Calculated properties

| Compound | Space group | System | Theory | Remark | Result | measured |
|---|---|---|---|---|---|---|
| CaTe | F-43m | - | r²SCAN+rVV10 | - | computed band gap 3.30 eV | CaTe (Fm-3m): optical gap = 4.1 eV |
| tetragonal rhodium tungsten oxide Rh2WO6 | P42/mnm | - | r²SCAN+U | - | cell volume per atom 10.8 Å³/atom | - |
| orthorhombic nickel(II) selenate | Cmcm | start: HSE06 | spin-polarised G0W0 from HSE06 | - | height of the lowest empty d state above the conduction band bottom from one-shot GW on top of HSE06 0.64 eV | - |
| orthorhombic diselenium hexasulfide | Fddd | substitutional As on the Se site (As_Se) | r²SCAN+rVV10, against HSE06's band edges | - | donor transition level below the conduction band minimum 2.22 eV; acceptor transition level relative to the valence band maximum 1.82 eV; deepest defect energy level (above the VBM or below the CBM, whichever is closer) 0.85 eV; acceptor-related photoluminescence band maximum ħω_max 1.65 eV; classical capture barrier 3.83 eV | - |
| tetragonal lanthanum indium telluride LaIn3Te6 | P4/ncc | elements: metals | r²SCAN+rVV10 | - | lowest antisite pair formation energy 1.47 eV | - |
| rhombohedral intermetallic LuTa3Re3Os (01-12) | R-3m | - | r²SCAN | - | work function Φ 3.41 eV | - |
| cubic silicon(IV) oxide | Ia-3d | - | r²SCAN | - | cell volume per atom 17.2 Å³/atom | SiO2 (P3121): volume = 12.58 Å³/atom (diffraction) |
| MgP2O6 | C2/c | - | r²SCAN+U, scaled to measurement | - | Mn²⁺ emission energy (r2SCAN+U) 2.06 eV | - |
| monoclinic TlAlTiGeO6 | C2 | - | r²SCAN | - | ΔEf -2.44 eV atom⁻¹ | - |
| cubic copper selenophosphate | P-43m | - | r²SCAN+rVV10 | - | incompressibility 75 GPa | - |
| orthorhombic tantalum vanadium tungsten silicide Ta4V3WSi16 | P222 | - | r²SCAN | - | total magnetic moment per atom 0.00 μB/atom | - |
| rhombohedral scandium hafnium tantalum carbide ScHf3TaC5 | R-3m | - | r²SCAN | - | ρ 11.15 g/cm³; signed distance to the hull of all other phases (positive above) 91 meV atom⁻¹; cohesive energy (E_coh) 7.81 eV atom⁻¹; N(EF) 0.19 per eV per atom | - |
| NaLi2Ni2O4 | C2/m | neutral O vacancy, O-rich | r²SCAN+U | - | formation energy E_f 2.54 eV | - |
| Ni2RhO6 | P42/mnm | - | r²SCAN | the magnetic order is undecided | total magnetic moment per atom 0.31 μB/atom | - |
| monoclinic cesium hafnium oxide Cs2Hf2O5 (001) | C2/m | - | r²SCAN+rVV10 | - | ionization potential (IP) 4.72 eV | - |
| D019 WIr3 | P63/mmc | - | r²SCAN | - | modulus of rigidity 211 GPa; E-modulus 534 GPa | - |
| tetragonal NaCa14B5N15 | P4/m | neutral N vacancy (V_N) | r²SCAN | - | total magnetic moment change ΔM upon vacancy formation -0.89 Bohr magnetons | - |
| monoclinic Sc5Ge2S3 | C2/m | - | r²SCAN | - | cell volume per atom 19.1 Å³/atom | - |
| monoclinic copper magnesium aluminum telluride CuMg2AlTe4 | Pc | substitutional Ni on the Cu site (Ni_Cu) | the study of a defect (r²SCAN+rVV10, along one configuration coordinate) | - | acceptor emission bandwidth at RT 0.25 eV; HR factor of the defect 9.2 | - |
| YZn(PO4)(SO4) | I-4m2 | - | HSE | - | computed band gap 5.84 eV | - |
| orthorhombic zinc hydroxide fluoride | Pnma | - | HSE | - | computed band gap 4.82 eV | Zn(OH)F (Pna21): optical gap = 3.6 eV (298 K, direct transition assumed in Tauc analysis, UV-Vis Tauc plot) |
| NbFe2Ni8Ga5 | P4/mmm | (201) surface | r²SCAN | - | γ_surf 1.95 J/m² | - |
| monoclinic cadmium platinum selenide Cd23PtSe24 | C2/m | - | HSE | - | total magnetic moment per atom 0.00 μB/atom | - |
| orthorhombic zirconium gallium germanide ZrGa2Ge (010) | Cmcm | slab: large | BEEF-vdW, on RPBE's structures | - | adsorption energy ΔE_H calculated with the BEEF-vdW functional 0.13 eV; ΔE_OH* (BEEF-vdW) 0.08 eV; hydrogen adsorption energy minus OH adsorption energy calculated with the BEEF-vdW functional 0.05 eV | - |
| rhombohedral zirconium tantalum nitride Zr9Ta7N24 | R3 | - | r²SCAN | - | ΔEf -1.53 eV atom⁻¹ | - |
| tetragonal Ba2CuTeO6 | I4/mmm | - | r²SCAN+U | - | maximum local magnetic moment 0.72 Bohr magnetons; μ_0M_s 0.00 T; energy gain of the FM state over the most stable alternative spin configuration -22 meV per magnetic atom | - |
| orthorhombic Hf2ZrSi2Se | Pmmn | - | r²SCAN | - | cell volume per atom 18.2 Å³/atom | - |
| Ba2Au7Pb12 | P-3 | - | r²SCAN | - | ΔEf -0.28 eV atom⁻¹ | - |
| tetragonal intermetallic VZn | P4/nmm | - | r²SCAN | - | total magnetic moment per atom 0.00 μB/atom | - |
| tetragonal Ag15GaBP15N32 | I-4 | - | r²SCANh | - | ΔEf -0.18 eV atom⁻¹ | - |
| HfMo | Pm-3m | - | r²SCAN | - | incompressibility 168 GPa | - |
| beta-stannous selenide | Cmcm | - | vdW-DF3-opt2 | - | ρ 6.18 g/cm³; signed distance to the hull of all other phases (positive above) 7 meV atom⁻¹ | SnSe (orthorhombic, Pnma): density = 6.179 g/cm³ (300 K) |